We ran PBEsol on Zn9Cd in Amm2, no. 38 ((001) biaxial strain, ε = -1.5%) and found that its V/N is 14.7 Å^3/atom.
We ran PBEsol on CuCdSSe in Pmm2, no. 25 and found that its V/N is 22.0 Å^3/atom.
We ran PBEsol on α-PbO2-type SnO2 in Pbcn, no. 60 (-0.75% uniaxial deformation along [100]) and found that its V/N is 11.9 Å^3/atom. When unstrained SnO2 (P42/mnm) is measured, the volume is 11.97 Å³/atom (diffraction).
We ran PBEsol on SiGe in R-3m, no. 166 and found that its V/N is 21.3 Å^3/atom.
When Cd3SeTe2 in C222, no. 21 is calculated with bond-order (force field) (remark: doubtful: it relaxed to a cell whose proportions differ from the given one's by over 8%), the V/N is 28.3 Å^3/atom.
When GaP in Pa-3 is calculated with PBE, the V/N is 19.2 Å^3/atom. In the lab, GaP (F-43m) shows a volume of 20.24 Å³/atom (diffraction).
When Mo2TaTi in Fm-3m, no. 225 is calculated with revPBE, the V/N is 16.6 Å^3/atom.
We ran r²SCAN on Ti2ZrHfSi4 in Pmmm, no. 47 (at a pressure of 5 GPa) and found that its V/N is 15.5 Å^3/atom.
When NbSiC2 in P3m1 is calculated with MACE-MPA-0 (machine-learned potential), the V/N is 12.4 Å^3/atom.
We ran optB88-vdW on AlNiIrRh in R3m, no. 160 and found that its V/N is 13.7 Å^3/atom.
We ran PET-OMat-S (machine-learned potential) on Cr2O3 in R-3c, no. 167 and found that its V/N is 10.3 Å^3/atom. Experimentally, it has a volume of 9.64 Å³/atom (diffraction).
We ran r²SCAN on L12 Al3Hf in Pm-3m, no. 221 and found that its V/N is 16.7 Å^3/atom.
We ran MACE-MPA-0 (machine-learned potential) on Si3C in P-4m2, no. 115 (remark: doubtful: it relaxed to a cell whose proportions differ from the given one's by over 8%) and found that its V/N is 14.4 Å^3/atom.
When Al4Te2SeS in P3m1, no. 156 (at a pressure of 0.5 GPa) is calculated with PBE+D3(BJ), the V/N is 26.1 Å^3/atom.
We ran PET-MAD-S 1.6 (machine-learned potential) on Cs2GeCl6 in Fm-3m, no. 225 and found that its V/N is 30.6 Å^3/atom. Experimentally, Cs2GeCl6 (Fm-3m) has a volume of 29.56 Å³/atom (diffraction).
We ran MACE-MPA-0 (machine-learned potential) on Ga3Al2As5 in R3m, no. 160 and found that its V/N is 23.5 Å^3/atom.